DFT results

crystal; symmetry; method; result; experiment
alpha-PbO2-type GeO2; Pbcn; HSE06; theoretical direct gap E_g^dir 4.07 eV; GeO2 (rutile, P42/mnm): band gap = 4.68 eV (10 K, optical absorption)
wurtzite GaN; P6₃mc; HSE06; "theoretical direct gap E_g^dir 3.21 eV; calculated density 6.11 g/cm3; signed distance to the hull of all other phases (positive above) -554 meV per atom"; band gap = 3.44 eV (direct), density = 6.1 g/cm³ (hexagonal, 293 K)
mercury cadmium sulfide HgCd₂S₃; Cc; HSEsol; "theoretical direct gap E_g^dir 1.42 eV; bandgap calculated with spin–orbit coupling (SOC) 1.41 eV; calculated density 5.83 g/cm3; signed distance to the hull of all other phases (positive above) 3 meV per atom"; -
thallium gallium selenide TlGaSe₂; I4/mcm; HSE06; "theoretical direct gap E_g^dir 0.93 eV; bandgap calculated with spin–orbit coupling (SOC) 0.73 eV"; TlGaSe2 (C2/c): band gap = 1.93 eV